DFT results

With DFT-HSE06, we obtain for the lanthanum yttrium carbide LaYC₄ in #123 (1 + 1 superlattice) (remark: doubtful: it includes the strain energy of another functional's geometry) a ΔE_f of -0.23 eV atom⁻¹. Calculations on PdPt₂NiSiGe in #156 (3 + 3 superlattice) with MACE-MPA-0 (machine-learned potential) yield a ΔE_f of -0.46 eV atom⁻¹. Calculations on Rb₂Pb₂AsBi in #156 with DFT-PBEsol yield a ΔE_f of -0.26 eV atom⁻¹. Calculations on the Rh-Fe-Ir compound Rh₆FeIr in #187 (1 + 1 superlattice) with MACE-MPA-0 (machine-learned potential) yield a ΔE_f of -0.02 eV atom⁻¹. With DFT-PBEsol, we obtain for the yttrium nickel germanide YNi₂Ge₂ in #129 a ΔE_f of -0.76 eV atom⁻¹. Calculations on In₃Ga₃As₂Sb₄ in #21 (2 + 2 superlattice) with DFT-r2SCAN yield a ΔE_f of 0.04 eV atom⁻¹. With DFT-HSE06, we obtain for TiNiPt₂AlGa in #25 (2 + 2 superlattice) (remark: doubtful: it includes the strain energy of another functional's geometry) a ΔE_f of -0.76 eV atom⁻¹. With DFT-PBEsol, we obtain for the terbium copper indium carbide Tb₂CuInC in #123 a ΔE_f of -0.26 eV atom⁻¹. Calculations on the V-Cr-Al compound V₂CrAl in #131 with SCAN (remark: doubtful: it includes the strain energy of another functional's geometry) yield a ΔE_f of -0.13 eV atom⁻¹. With RPA@r2SCAN, we obtain for VRh in Cmmm a ΔE_f of -0.45 eV atom⁻¹. Calculations on the Mo-Ir-Rh-Co compound Mo₄IrRhCo₂ in #129 (2 + 2 superlattice) with PET-OMat-S (machine-learned potential) yield a ΔE_f of -0.10 eV atom⁻¹. Calculations on the Hf-Ta-Nb-Mn compound Hf₂TaNbMn₄ in #123 (1 + 1 superlattice) with DFT (LDA) (remark: doubtful: it includes the strain energy of another functional's geometry) yield a ΔE_f of -0.18 eV atom⁻¹. With RPA@r2SCAN, we obtain for the Pt-Ag compound PtAg₃ in #221 a ΔE_f of 0.00 eV atom⁻¹. Calculations on the Ti-Co-Cu-Rh compound Ti₂Co₄CuRh in #123 (2 + 2 superlattice) with MACE-MPA-0 (machine-learned potential) yield a ΔE_f of -0.30 eV atom⁻¹. Calculations on aluminium vanadate in #227 with DFT-HSE06 yield a ΔE_f of -2.58 eV atom⁻¹. Calculations on the rubidium aluminum arsenide RbAlAs in #12 with rSCAN (remark: doubtful: it includes the strain energy of another functional's geometry) yield a ΔE_f of -0.56 eV atom⁻¹. Experiment gives TaS2 (P63/mmc) a formation enthalpy of -354 kJ/mol (powder, Kubaschewski's thermochemical tables). Calculations on 3R-tantalum disulfide in #160 with r2SCAN+D3(BJ) yield a ΔE_f of -1.28 eV atom⁻¹. Calculations on the Pd-Cu compound PdCu₃ in #139 with DFT-PBEsol yield a ΔE_f of -0.08 eV atom⁻¹. Calculations on Sr₂Pt₆BC in #99 (1 + 1 superlattice) with DFT-PBEsol yield a ΔE_f of -0.41 eV atom⁻¹. Calculations on Nb₄Se₃S₃ in #6 (1 + 1 superlattice) with DFT (LDA) (remark: doubtful: it includes the strain energy of another functional's geometry) yield a ΔE_f of -1.09 eV atom⁻¹. With vdW-DF-cx, we obtain for the yttrium platinum silicide YPtSi₂ in #63 (remark: doubtful: it includes the strain energy of another functional's geometry) a ΔE_f of -1.02 eV atom⁻¹. Calculations on Cr₂HfZrTa₂C₆ in #25 (1 + 1 superlattice) with DFT-r2SCAN (remark: doubtful: it includes the strain energy of another functional's geometry) yield a ΔE_f of -0.55 eV atom⁻¹. With DFT-r2SCAN, we obtain for CdZn₅Se₃S₃ in #146 (1 + 1 superlattice) a ΔE_f of -0.86 eV atom⁻¹. Calculations on SrCaIr2O6 in C2/m (2 + 2 superlattice) with DFT-HSE06 yield a ΔE_f of -1.69 eV atom⁻¹. Calculations on the titanium cobalt phosphide TiCo₂P₂ in #164 with DFT-r2SCAN yield a ΔE_f of -0.83 eV atom⁻¹. Calculations on Ga₂Se₂Te in #109 with AM05 (remark: doubtful: it includes the strain energy of another functional's geometry) yield a ΔE_f of -0.50 eV atom⁻¹. With DFT-r2SCAN, we obtain for the cesium potassium gold arsenide CsK₂Au₃As₂ in #166 a ΔE_f of -0.61 eV atom⁻¹. Calculations on Cs₃RbSn₄Bi₂Sb₂ in #8 (1 + 1 superlattice) with MACE-MPA-0 (machine-learned potential) yield a ΔE_f of -0.31 eV atom⁻¹. Calculations on the Ti-Ni-Pt-Al compound TiNiPt₂Al₂ in #38 with DFT-HSE06 (remark: doubtful: it includes the strain energy of another functional's geometry) yield a ΔE_f of -0.85 eV atom⁻¹. With PET-OMat-S (machine-learned potential), we obtain for CsRb3Pt2Bi2Sb2 in Cm (2 + 2 superlattice) a ΔE_f of -0.38 eV atom⁻¹. With DFT-PBEsol, we obtain for the Ti-Cu-Al compound Ti₂CuAl₂ in #107 a ΔE_f of -0.36 eV atom⁻¹. With DFT-r2SCAN, we obtain for the copper aluminum gallium telluride Cu₂AlGaTe₄ in #7 (2 + 2 superlattice) a ΔE_f of -0.39 eV atom⁻¹.